Co5Ga4Ge (P212121); r2SCAN meta-GGA; maximum on-site magnetic moment: 1.16 Bohr magnetons; Js: 0.40 T; magnitude of the spin polarisation P at the Fermi energy: 52 %; energy by which FM order is favored over the best competing order: 27 meV per magnetic atom
Ni3(O2)4 (R-3); r2SCAN meta-GGA; maximum on-site magnetic moment: 1.39 Bohr magnetons; Js: 0.13 T; magnitude of the spin polarisation P at the Fermi energy: 38 %; energy by which FM order is favored over the best competing order: -20 meV per magnetic atom
Co2AlGe (Pmma); r2SCAN meta-GGA; maximum on-site magnetic moment: 0.82 Bohr magnetons; Js: 0.34 T; magnitude of the spin polarisation P at the Fermi energy: 39 %; energy by which FM order is favored over the best competing order: 49 meV per magnetic atom
TiVB2C (R-3m); r2SCAN meta-GGA (remark: the magnetic order is undecided); maximum on-site magnetic moment: 0.18 Bohr magnetons; Js: 0.00 T; magnitude of the spin polarisation P at the Fermi energy: 0.00 %; energy by which FM order is favored over the best competing order: -1 meV per magnetic atom
FeAsO4 (C2221); r2SCAN meta-GGA; maximum on-site magnetic moment: 3.74 Bohr magnetons; Js: 0.00 T; energy by which FM order is favored over the best competing order: -25.3 meV per magnetic atom; vs observed: FeAsO4 (P21/c): ordered moment = 4.01 μB (for Fe, 4.2 K, time-of-flight neutron powder diffraction)
Pd5Cd (C2/m); r2SCAN meta-GGA (remark: the magnetic order is undecided); maximum on-site magnetic moment: 0.12 Bohr magnetons; Js: 0.06 T; magnitude of the spin polarisation P at the Fermi energy: 32 %; energy by which FM order is favored over the best competing order: 1 meV per magnetic atom
NaCd30MoTe24Se8 (Cmm2); r²SCAN+rVV10; maximum on-site magnetic moment: 2.01 Bohr magnetons; Js: 0.00 T; energy by which FM order is favored over the best competing order: -1 meV per magnetic atom
Ta6WFe6 (R-3m); r2SCAN meta-GGA; maximum on-site magnetic moment: 2.32 Bohr magnetons; Js: 0.00 T; magnitude of the spin polarisation P at the Fermi energy: 0.00 %; energy by which FM order is favored over the best competing order: -50 meV per magnetic atom
FeNi8Ga3 (Immm); r2SCAN meta-GGA; maximum on-site magnetic moment: 3.10 Bohr magnetons; Js: 0.00 T; magnitude of the spin polarisation P at the Fermi energy: 0.00 %; energy by which FM order is favored over the best competing order: -14 meV per magnetic atom
kotoite-type Co3(BO3)2; r2SCAN meta-GGA; maximum on-site magnetic moment: 2.56 Bohr magnetons; Js: 0.00 T; energy by which FM order is favored over the best competing order: -12.6 meV per magnetic atom
TiAl12 (P63/m); r2SCAN meta-GGA (remark: the magnetic order is undecided); maximum on-site magnetic moment: 0.33 Bohr magnetons; Js: 0.00 T; magnitude of the spin polarisation P at the Fermi energy: 0.00 %; energy by which FM order is favored over the best competing order: -2 meV per magnetic atom
Fe5As2Te2 (P42/m); r2SCAN meta-GGA; maximum on-site magnetic moment: 2.90 Bohr magnetons; Js: 0.93 T; magnitude of the spin polarisation P at the Fermi energy: 9 %; energy by which FM order is favored over the best competing order: 10.1 meV per magnetic atom
Ni4SiO6 (Pmma); r²SCAN+U; maximum on-site magnetic moment: 1.70 Bohr magnetons; Js: 0.00 T; energy by which FM order is favored over the best competing order: -77 meV per magnetic atom
GeTa13Mo7Se39 (Pm); r2SCAN meta-GGA; maximum on-site magnetic moment: 0.42 Bohr magnetons; Js: 0.00 T; energy by which FM order is favored over the best competing order: -10 meV per magnetic atom
Al3TiO6 (P1); r²SCAN+U; maximum on-site magnetic moment: 0.68 Bohr magnetons; Js: 0.00 T; energy by which FM order is favored over the best competing order: -1 meV per magnetic atom
Co3Cu5In16 (P4/mmm); r2SCAN meta-GGA; maximum on-site magnetic moment: 1.17 Bohr magnetons; Js: 0.00 T; magnitude of the spin polarisation P at the Fermi energy: 0.00 %
Ni(NO3)2 (P21/c); r²SCAN+U+rVV10; maximum on-site magnetic moment: 1.71 Bohr magnetons; Js: 0.00 T; energy by which FM order is favored over the best competing order: -1 meV per magnetic atom
ScHfFe4 (F-43m); r2SCAN meta-GGA; maximum on-site magnetic moment: 2.48 Bohr magnetons; Js: 0.94 T; magnitude of the spin polarisation P at the Fermi energy: 1 %; energy by which FM order is favored over the best competing order: 179 meV per magnetic atom
CmGe26Si26P (R3m); r2SCAN meta-GGA; maximum on-site magnetic moment: 6.66 Bohr magnetons; Js: 0.00 T; energy by which FM order is favored over the best competing order: -1 meV per magnetic atom
MoNi12Zn3 (P4/mmm); r2SCAN meta-GGA (remark: the magnetic order is undecided); maximum on-site magnetic moment: 0.51 Bohr magnetons; Js: 0.00 T; magnitude of the spin polarisation P at the Fermi energy: 0.00 %; energy by which FM order is favored over the best competing order: -1 meV per magnetic atom
CsSc9Te12 (P-31m); r²SCAN+rVV10 (remark: the magnetic order is undecided); maximum on-site magnetic moment: 0.10 Bohr magnetons; Js: 0.01 T; magnitude of the spin polarisation P at the Fermi energy: 5 %; energy by which FM order is favored over the best competing order: 1 meV per magnetic atom
Au2Al3O6 (P-62m); r2SCAN meta-GGA; maximum on-site magnetic moment: 0.13 Bohr magnetons; Js: 0.02 T; magnitude of the spin polarisation P at the Fermi energy: 54 %; energy by which FM order is favored over the best competing order: 17 meV per magnetic atom
Ti2MnCo (Fm-3m); r2SCAN meta-GGA; maximum on-site magnetic moment: 0.81 Bohr magnetons; Js: 0.00 T; magnitude of the spin polarisation P at the Fermi energy: 0.00 %; energy by which FM order is favored over the best competing order: -21 meV per magnetic atom
La3Nb4C5 (Immm); r2SCAN meta-GGA; maximum on-site magnetic moment: 0.06 Bohr magnetons; Js: 0.01 T; magnitude of the spin polarisation P at the Fermi energy: 6 %; energy by which FM order is favored over the best competing order: 7 meV per magnetic atom